crystal & symmetry & experimental value & theory & remark & result \\
\hline
Eu2W3O12 & C2/c & volume = 13.89 Å³/atom (diffraction) & HSE06+D3 & D3 may have made this false & average volume per atom 13.6 Å^3/atom \\
tetragonal zircon bismuth vanadium tetraoxide & - & - & HSEsol & - & calculated minimum vertical gap between the valence and conduction bands 3.72 eV \\
sulvanite Cu$_3$VS$_4$ & P$\bar{4}$3m, #215 & - & HSE06+D3 & the highest of several & ω$_{LO}$(Γ) 478 1/cm \\
CuB2O4 & I-42d & volume = 8.82 Å³/atom (diffraction) & r2SCAN0 & - & average volume per atom 8.7 Å^3/atom \\